Calculated properties

tetragonal ordered Cs0.5Rb0.5LiSe (No. 99); hybrid DFT (HSE06); computed direct gap Eg,dir 3.268 eV; hole effective mass (harmonic mean over directions) 0.903 m0; polycrystalline shear modulus in the Voigt-Reuss-Hill approximation 12.11 GPa; polycrystalline Young's modulus (Hill) 30.06 GPa; C11 41.66 GPa; C12 10.62 GPa
rhombohedral ordered Sn0.2Ge0.8Se0.8Te0.2 (No. 160), (0001) biaxial strain, ε = +1.5%; B3PW91; computed direct gap Eg,dir 1.150 eV
LiYSe2 (I41/amd); r2SCANh; computed direct gap Eg,dir 2.553 eV
rhombohedral CdGa4P4Se (No. 160), under uniaxial strain of +1% in the [0001] direction, other dimensions fixed; hybrid DFT (HSE06); computed direct gap Eg,dir 2.056 eV
10H-ZnS (P63mc); DFT (r2SCAN); computed direct gap Eg,dir 2.717 eV [observed: ZnS (β, F-43m): band gap 3.54 eV (300 K)]
rhombohedral ScI3 (No. 148), (0001) biaxial strain, ε = +1.5%; HSE06+D3; computed direct gap Eg,dir 3.473 eV; strain-induced change in total energy 1.880 meV/atom; mean in-plane stress σ∥ (positive = tensile) 0.523 GPa
triclinic ordered AlTe0.75Se0.25At (No. 1), under 1 GPa pressure; HSE06+D3; computed direct gap Eg,dir 1.921 eV
hexagonal MgGeTe2 (No. 186); DSH; computed direct gap Eg,dir 2.252 eV
trigonal ordered In0.5Ga0.5N (No. 156), -1% axial strain in the [0001] direction; evGW@r2SCAN; computed direct gap Eg,dir 1.468 eV [observed: In0.5Ga0.5N (alloy, wurtzite, P63mc): band gap 1.75 eV (film, 295 K, optical absorption)]
BaMg2As2 (I4/mmm); r2SCAN0; computed direct gap Eg,dir 2.610 eV
rhombohedral SrCaNBr (No. 166); WC; computed direct gap Eg,dir 2.148 eV
AlB2P3 (P3m1); hybrid DFT (HSE06); computed direct gap Eg,dir 2.255 eV
monoclinic ordered Rb0.5Na0.5IO3 (No. 6); HSE12s; computed direct gap Eg,dir 4.247 eV; hole effective mass (harmonic mean over directions) 0.611 m0
tetragonal ordered In0.4Ga0.6P (No. 119); HISS+SOC; computed direct gap Eg,dir 2.267 eV [observed: In0.4Ga0.6P (alloy, F-43m): band gap 1.85 eV (approximate; 30-35 nm film made by In ion implantation of GaP(111) and annealing)]
tetragonal MgCu2SnTe4 (No. 121); DFT-LDA (remark: doubtful: the gap is so narrow that the bands may be crossed or inverted); computed direct gap Eg,dir 0.064 eV
trigonal ordered In0.5Al0.5As0.25P0.75 (No. 156); optB88-vdW; computed direct gap Eg,dir 0.696 eV
rhombohedral ordered In0.2Ga0.8P (No. 160), using the InGa4As5 cell parameters; hybrid DFT (HSE06); computed direct gap Eg,dir 1.286 eV
orthorhombic ordered In0.5Al0.5P0.5Sb0.5 (No. 25); r2SCAN0; computed direct gap Eg,dir 1.743 eV
CuPt-ordered In0.5Al0.5P (No. 160), +1% axial strain in the [0001] direction; optB88-vdW; computed direct gap Eg,dir 1.424 eV [observed: In0.5Al0.5P (alloy, F-43m): smallest direct gap 2.61 eV (film, 6e+17 carriers per cm³, p-type cladding layer in laser structure, photoreflectance)]
tetragonal Rb2N3I (No. 127); revM06; computed direct gap Eg,dir 6.656 eV
orthorhombic SnPtS2Se2 (No. 44); evGW@r2SCAN; computed direct gap Eg,dir 1.498 eV
rhombohedral Na2PbHgCl6 (No. 146), -1.5% axial strain in the [1-100] direction; HSEsol+SOC; computed direct gap Eg,dir 3.544 eV
rhombohedral Lu2PbI2 (No. 166), (0001) biaxial strain, ε = -2.25%; HISS; computed direct gap Eg,dir 1.077 eV
triclinic Au2HPS4 (No. 1), (001) biaxial strain, ε = +3%; vdW-DF-cx; computed direct gap Eg,dir 2.284 eV